Calculated properties

orthorhombic HfTiN2(010) surface (space group Pmmn) (6.6 Å film) was studied in r2SCAN+rVV10, where its work function equals 2.37 eV. Within PBE, trigonal TiCrSe2(10-10) surface (space group P-3m1) (6.4 Å film) is found to have a largest spin moment on one atom of 3.373 μB. Within PBEsol, trigonal Al5GaAs6(10-10) surface (space group P31m) (6.1 Å film) (remark: doubtful: it includes the strain energy of another functional's geometry) is found to have a surface energy of 0.79 J/m2. Within LAK, cubic NbSeBr(001) surface (space group F-43m) (10.3 Å film) (remark: doubtful: it includes the strain energy of another functional's geometry) is found to have a surface energy of 0.04 J/m2. Within revTPSS, the Va(Ge)[0] defect (site 2 of 6) in trigonal Ge3Si (space group P3m1) (32-atom cell, Ge-rich) (remark: doubtful: it includes the strain energy of another functional's geometry) is found to have a formation energy of 2.29 eV. The (101) surface of Co2B (space group I4/mcm) (6.5 Å film) was studied in PBE, where its density of states within about 0.2 eV of the Fermi level equals 1.212 states/eV per atom, its spin polarisation near the Fermi level equals -59.19 % and its largest spin moment on one atom equals 1.331 μB. monoclinic Ti3ZrCrN5 (space group Cm) was studied in WC, where its net magnetic moment equals 0.17 μB/atom. Within r2SCAN, orthorhombic TaWSe4 (space group Pmmn) (remark: doubtful: it includes the strain energy of another functional's geometry) is found to have a formation energy of -0.75 eV/atom. The Va(In)[0] defect in cubic InTiF4 (space group P-43m) (24-atom cell) was studied in PBEsol, where its theoretical widest gap near the Fermi level equals 3.434 eV and its theoretical gap between filled and empty levels equals 0.000 eV. Within PBEsol, a slab cut parallel to the (001) plane of MgAg2 (about 10 Å thick ({0001} on the underlying hexagonal axes), with Al for the outermost Ag) is found to have a theoretical band gap of 0.00 eV. half-Heusler TiNiSi was studied in PBEsol, where its mean electron effective mass equals 0.85 m_e. Within PBEsol, orthorhombic ZrTi2NbB8 (space group Cmmm) is found to have a formation energy of -1.02 eV/atom. Within PBE+D3, rhombohedral MgCdZn3Se5 (space group R3m) is found to have a formation energy of -0.74 eV/atom. Within HSE06@PBE, tetragonal YOF(100) surface (3.8 Å film) is found to have a theoretical band gap of 5.63 eV. As measured, bulk YOF (R-3m) has a band gap of 7.2 eV (powder). Within MACE-MPA-0 (machine-learned potential), the Hf(V) defect in orthorhombic VTiSi2 (space group Cmmm) (1 in 8) is found to have a substitution energy of -0.20 eV. Within PBE0@PBE, rhombohedral Bi2Te3 (space group R-3m) is found to have a theoretical smallest direct gap of 0.953 eV. In experiments on Bi2Te3 (R-3m), the smallest direct gap is 0.18 eV. Within r2SCAN, a neutral Cu vacancy in NaCu2 (space group Fd-3m) (48-atom cell, Cu-rich) is found to have a formation energy of 0.83 eV. Within PBE+D3(BJ), N substituting for S (site 3 of 3) in TaWS3Te (space group P3m1) (16.7% N) is found to have a lattice constant a of 3.275 Å, a lattice constant c of 12.10 Å, a mean distance from the doped site to its 3 nearest neighbours of 2.080 Å and a change in volume per atom of -4.280 %. Within PET-OMat-S (machine-learned potential), the Zn(Al) defect (site 1 of 3) in monoclinic HfAl3 (space group C2/m) (1 in 24) is found to have a substitution energy of 0.15 eV. Within PBE, the (010) surface of CoPdNi2 (space group C2/m) (6.5 Å film) is found to have a net magnetic moment of 0.94 μB/atom. The (010) surface of Ge3SSeTe (space group Cm) (5.9 Å film) was studied in PBEsol, where its theoretical band gap equals 0.51 eV. Within PBE, monoclinic Sc2InN3(100) surface (space group C2/m) (13.6 Å film) is found to have an ionization energy of 3.93 eV. Within r2SCAN, the (100) surface of Cu3SbSe4 (space group I-42m) (14.3 Å film) is found to have a work function of 5.20 eV. Within rev-vdW-DF2, a sheet of 3R-NbS2 (space group R3m) (3 layers) is found to have a cleavage energy of 0.41 J/m2.